Computed values

Formula  Space group  System  Method  Remark  Highest zone-center phonon frequency [cm⁻¹]  measured
monoclinic RuNiSi₂  #4  -  DFT-PBEsol  without LO-TO splitting  441  -
tetragonal Li₂PbNAs  #123  (001) biaxial strain, ε = +1%  DFT-PBE  without LO-TO splitting  483  -
Al7P6As  Cm  -  DFT-PBEsol  without LO-TO splitting  437  -
B2 AlRu  -  -  optB88-vdW  without LO-TO splitting  299  -
hexagonal NaGaSSe  #187  -  PBE+D3(BJ)  without LO-TO splitting  363  -
YScO3  R-3c  -  DFT-PBE  without LO-TO splitting  670  -
orthorhombic MgMn₃F₈  #71  -  MACE-MPA-0 (machine-learned potential)  without LO-TO splitting  418  -
trigonal TiNb₂N₃  #164  -  MACE-MPA-0 (machine-learned potential)  without LO-TO splitting  532  -
4H-carborundum  #186  P = 10 GPa  DFT-PBE  without LO-TO splitting  937  SiC (3-layer polytype, F-43m) at ambient pressure: highest zone-centre phonon = 795 cm⁻¹ (Raman)
hexagonal MgO (magnesium monoxide)  #194  -  DFT-PBEsol  without LO-TO splitting  671  MgO (rocksalt, Fm-3m): highest zone-centre phonon = 396 cm⁻¹ (single crystal, 300 K, infrared spectroscopic ellipsometry)
hexagonal ZnS (zinc(II) sulfide)  #186  at the lattice parameters of ZnSe  DFT-PBEsol  without LO-TO splitting  270  unstrained ZnS (F-43m): highest zone-centre phonon = 277 cm⁻¹ (Raman scattering at room temperature)
orthorhombic ZrVTi₂Si₄  #47  -  PET-OMat-S (machine-learned potential)  without LO-TO splitting  394  -
cubic caesium tin bromide  #221  -  PBE+D3(BJ)  without LO-TO splitting  52  -
C15 Laves phase BaPd2  Fd-3m  -  PET-OMat-S (machine-learned potential)  without LO-TO splitting  165  -
Li2MnCoP2  P-4m2  +1% biaxial strain in the (001) plane, other dimensions held  DFT-PBEsol  without LO-TO splitting  418  -
rhombohedral In₂Ga₃P₅  #160  -  MACE-MPA-0 (machine-learned potential)  without LO-TO splitting  355  -